Simulation summary

| Crystal | Space group | System | experiment | Theory | Remark | Result |
|---|---|---|---|---|---|---|
| GaBNAs | Amm2, No. 38 | - | - | rev-vdW-DF2 | - | bulk modulus 85 GPa |
| InRuZr₂ | P4/mmm, No. 123 | at p = 16 GPa | - | hybrid DFT (HSE06) | - | theoretical band gap 0.00 eV |
| HgZn3SeTe3 | Pmm2 | +2.25% shear strain between [100] and [010] | - | DFT (PBEsol) | - | energy relative to the unstrained cell 0.602 meV/atom; shear stress 0.307 GPa |
| Zn₃RuCd₂ | R3̄m, No. 166 | - | - | optPBE-vdW | - | density of states within about 0.4 eV of the Fermi level 0.415 states/eV per atom |
| Rb2AuCuSe2 | C2/m | - | - | hybrid DFT (HSE06) | - | theoretical band gap 2.38 eV |
| ordered Sn₁.₅Ge₀.₅O₃ | R3, No. 146 | - | - | r2SCAN+rVV10 | - | density 5.432 g/cm³; mean distance to the nearest neighbour 2.025 Å; lattice constant a 5.264 Å; lattice constant c 20.05 Å; mean distance from Sn to its 3 nearest neighbours 2.083 Å; mean distance from Ge to its 3 nearest neighbours 1.964 Å |
| ZnCdMg₂Se₄ | I4̄2m, No. 121 | - | - | DFT (PBEsol) | - | shear modulus (Hill average) 17.50 GPa; Young's modulus (Hill average) 47.24 GPa; elastic constant C11 66.75 GPa; elastic constant C12 46.15 GPa; elastic constant C13 45.20 GPa; elastic constant C33 64.87 GPa |
| Zn₂Mg₂CdSe₅ | R3m, No. 160 | - | - | DFT (PBEsol) | without LO-TO splitting | highest zone-center phonon 324 cm-1 |
| ordered InAs₀.₂₅Sb₀.₇₅ | Pmm2, No. 25 | - | - | PET-OMat-S (machine-learned potential) | without LO-TO splitting | highest zone-center phonon 190 cm-1 |
| Sr2SiO4 | Fddd | - | Sr2SiO4 (P21/c): refractive index = 1.756 (at 589 nm, greatest principal value, immersion) | DFT (r2SCAN) | - | lowest optical phonon at the zone centre (negative if imaginary) 66.25 cm⁻¹; mean electronic relative permittivity 2.907; long-wavelength refractive index (mean over directions) 1.705 |
| RbCsGeBr₄ | I4mm, No. 107 | -1% isotropic strain within the (110) plane | - | DFT (PBEsol) | without LO-TO splitting | highest zone-center phonon 134 cm-1 |
| InScS₂ | P6₃/mmc, No. 194 | - | - | TASK | - | theoretical band gap 1.20 eV |
| ordered Bi₂Te₁.₅S₁.₅ | Pmn2₁, No. 31 | - | - | HSE06+D3(BJ) | - | volume 28.8 Å³/atom |
| Ag₆Si | C2/m, No. 12 | - | - | MACE-MPA-0 (machine-learned potential) | - | formation energy 0.09 eV/atom |
| Mg3Cu2In | P4/mmm | - | - | SG4 | - | density of states within about 0.2 eV of the Fermi level 0.331 states/eV per atom |
| BiInPt₂Ti₂ | I4̄2d, No. 122 | - | - | DFT (PBEsol) | - | formation energy -0.62 eV/atom |
| BiSc₄Te₄ | C2/m, No. 12 | - | - | DFT (r2SCAN) | - | volume 28.5 Å³/atom |
| Mg₂Cu₂Sr₃P₄ | P3̄m1, No. 164 | - | - | PET-OMAD-S (machine-learned potential) | - | formation energy -0.90 eV/atom |
| Fe₂LuLaO₆ | R32, No. 155 | - | - | hybrid DFT (HSE06) | - | largest spin moment on one atom 4.177 μB |
| PbSrBr₃Cl | Pmm2, No. 25 | - | - | DFT (r2SCAN) | - | mean electronic relative permittivity 3.880; long-wavelength refractive index (mean over directions) 1.970 |
| Ag2CaO4 | I41/a | - | - | HISS | - | theoretical band gap 3.08 eV |
| AuCuIn2Te4 | I-42m | - | - | WC | - | shear modulus (Hill average) 17.79 GPa; Young's modulus (Hill average) 47.85 GPa; elastic constant C11 65.70 GPa; elastic constant C12 44.41 GPa; elastic constant C13 44.11 GPa; elastic constant C33 65.95 GPa |
| InScSe₂ | P6₃/mmc, No. 194 | ε_biax = +2% in the (0001) plane, all other strains zero | - | hybrid DFT (HSE06) | - | lowest optical phonon at the zone centre (negative if imaginary) 32.87 cm⁻¹ |
| Ti₂N₂O | Cmc2₁, No. 36 | - | - | DFT (r2SCAN) | - | density 2.826 g/cm³; mean distance to the nearest neighbour 1.851 Å; lattice constant a 10.06 Å; lattice constant b 6.021 Å; lattice constant c 5.421 Å; mean distance from the Ti site to its 4 nearest neighbours 1.886 Å |
| SrBaNa₂P₂ | P4̄m2, No. 115 | - | - | HISS | - | electron effective mass 0.24 m_e |
| Li2PtO3 | C2/m | - | - | DFT (PBEsol) | without LO-TO splitting | highest zone-center phonon 594 cm-1 |
| HgMgC₄N₄S₄ | I4̄, No. 82 | at the lattice parameters of CdHgC₄N₄S₄ | - | DD-RSH-CAM | - | theoretical band gap 5.05 eV |
| In₂Mg₆La | P4/mmm, No. 123 | - | - | vdW-DF3-opt2 | without LO-TO splitting | highest zone-center phonon 252 cm-1 |
| GaYO₂Se | P4mm, No. 99 | - | - | hybrid DFT (HSE06) | - | lowest optical phonon at the zone centre (negative if imaginary) 118.6 cm⁻¹ |
| Co₃KCs₂Se₆ | C2/m, No. 12 | ε_biax = +2.4% in the (100) plane, all other strains zero | - | GW (G0W0@PBEsol) | - | theoretical smallest direct gap 0.910 eV |
| RbCs3KF5 | Cm | - | - | hybrid DFT (HSE06) | - | shear modulus (Hill average) 11.72 GPa; Young's modulus (Hill average) 30.21 GPa; highest zone-centre vibration of the computed cell 218.6 cm⁻¹; energy of mixing from RbK4F5 and RbCs4F5 in the C2/m structure 11.34 meV/atom; Poisson's ratio (Hill average) 0.288; longitudinal speed of sound in a polycrystal 3.108 km/s |
| ZrS₂Br₂ | C2/m, No. 12 | ε_biax = +2% in the (001) plane, all other strains zero | - | r2SCAN+D3(BJ)-ATM | - | energy relative to the unstrained cell 5.675 meV/atom; mean in-plane stress, positive in tension 1.642 GPa |